{"formula": "Nb5Cr intermetallic", "sg": "Cmmm", "case": "(010) biaxial strain, ε = -3.6%", "xc": "LDA (VWN)", "remark": "doubtful: the average over energy may be far from the value at the Fermi level itself, and can even change the other way", "DOS within ~0.2 eV of E_F [states/eV per atom]": 1.254}
{"formula": "RuRhPtAl3", "sg": "Amm2", "case": "+3% biaxial strain in the (001) plane", "xc": "PET-OMAD-S (machine-learned potential)", "min. optical phonon freq. at Γ (imag. as negative) [1/cm]": 105.7}
{"formula": "titanium aluminum carbide (Ti2AlC)", "sg": "R-3m", "xc": "r2SCAN", "phonon-limited basal-plane resistivity at 300 K [uOhm cm]": 10.66, "phonon-induced electrical resistivity in the c direction at 300 K [uOhm cm]": 51.45, "electron-phonon coupling constant λ": 0.190, "conduction-electron mean free path at 300 K [nm]": 12.85, "expt.": "Ti2AlC (P63/mmc): resistivity = 40 μΩ cm (ceramic), resistivity = 22.6 μΩ cm (298 K, electrical conductivity)"}
{"formula": "LiGaSn intermetallic", "sg": "Fmmm", "xc": "BEEF-vdW", "remark": "doubtful: it relaxed to a cell whose proportions differ from the given one's by over 8%", "DOS within ~0.2 eV of E_F [states/eV per atom]": 0.369}
{"formula": "BaZn2Al intermetallic", "sg": "R-3m", "xc": "r2SCAN", "V/N [Å3/atom]": 25.1}
{"formula": "Nb2FePtSn2 intermetallic", "sg": "I-42d", "case": "(100) biaxial strain, ε = +1.5%", "xc": "PET-OMat-S (machine-learned potential)", "remark": "without LO-TO splitting", "ω_max(Γ) [1/cm]": 256}
{"formula": "Ga2Al2PAs3", "sg": "Fmm2", "case": "(001) biaxial strain, ε = +1.5%", "xc": "PBEsol", "theoretical minimum direct energy gap [eV]": 1.067}
{"formula": "lead sulfide", "sg": "P4/nmm", "xc": "r²SCAN+rVV10", "remark": "without LO-TO splitting", "ω_max(Γ) [1/cm]": 175, "expt.": "PbS (Fm-3m): highest zone-centre phonon = 65 cm⁻¹ (at 300 K)"}
{"formula": "Au5Zn intermetallic", "sg": "P2/m", "xc": "r2SCAN", "remark": "doubtful: two programs disagree under PBEsol", "cell length a [Å]": 3.934}
{"formula": "Mg2Co3Ga", "sg": "R-3m", "case": "+2% biaxial strain in the (0001) plane, other dimensions held", "xc": "PBEsol", "DOS within ~0.2 eV of E_F [states/eV per atom]": 0.927, "spin polarization P close to the Fermi level [%]": -55.20, "maximum local spin moment [Bohr magnetons]": 1.320, "elastic strain energy [meV atom⁻¹]": 10.01, "direction-averaged in-plane stress σ_ip (positive for tension) [GPa]": 5.655}
{"formula": "Al3AsSb2", "sg": "I-4m2", "case": "(001) plane strained biaxially by -3.6%, remaining dimensions unchanged", "xc": "DD-RSH-CAM", "theoretical minimum direct energy gap [eV]": 1.591}
{"formula": "lanthanum lead tin oxide (La2PbSnO6)", "sg": "R-3", "xc": "PBEsol", "C13 [GPa]": 42.90, "C33 [GPa]": 116.5, "C44 [GPa]": 33.86, "VRH Poisson's ratio": 0.307, "longitudinal wave speed c_L in a polycrystal [km/s]": 4.497, "polycrystalline transverse sound velocity [km/s]": 2.371}
{"formula": "niobium monoboride", "sg": "Pnma", "xc": "r2SCAN", "remark": "without LO-TO splitting", "ω_max(Γ) [1/cm]": 636}
{"formula": "WVSiGe3", "sg": "Amm2", "xc": "PBEsol+DMFT", "max. long-lived d moment (PM state) [Bohr magnetons]": 0.244, "highest instantaneous on-site magnetic moment of the d electrons [Bohr magnetons]": 1.859, "m*/m_band": 1.190}
{"formula": "TeS", "sg": "P1", "case": "(001) biaxial strain, ε = -2%", "xc": "r2SCAN", "remark": "doubtful: it relaxed to a cell whose proportions differ from the given one's by over 8%", "V/N [Å3/atom]": 29.9}
{"formula": "Hf3ZrTa4N4", "sg": "I4mm", "xc": "r2SCAN", "V/N [Å3/atom]": 14.2}
{"formula": "platinum antimonide (Pt3Sb)", "sg": "P6_3/mmc", "xc": "WC", "DOS within ~0.2 eV of E_F [states/eV per atom]": 0.768}
{"formula": "La4N2Te3", "sg": "C2/c", "case": "in the La4N2Se3 lattice", "xc": "HSE06", "theoretical VBM–CBM gap [eV]": 1.61}
{"formula": "CsRbH2Cl4", "sg": "I422", "xc": "DD-RSH-CAM+SOC", "theoretical minimum direct energy gap [eV]": 8.956}
{"formula": "PbMg2S2Se", "sg": "Cmc2_1", "xc": "r2SCAN", "V/N [Å3/atom]": 27.0}
{"formula": "SrCaZnGa intermetallic", "sg": "F-43m", "xc": "PBEsol", "electrical resistivity at 300 K [uOhm cm]": 36.4}
{"formula": "CsO2F2", "sg": "C2/m", "xc": "HSE06", "remark": "doubtful: it relaxed to a cell whose proportions differ from the given one's by over 8%", "DOS within ~0.2 eV of E_F [states/eV per atom]": 0.773}
{"formula": "Zr3CuAu5Al3 intermetallic", "sg": "Imm2", "xc": "r2SCAN", "theoretical VBM–CBM gap [eV]": 0.00}
{"formula": "MgZn3Se3Te", "sg": "P3m1", "case": "(11-20) biaxial strain, ε = +0.5%", "xc": "HSE06", "min. optical phonon freq. at Γ (imag. as negative) [1/cm]": 40.46}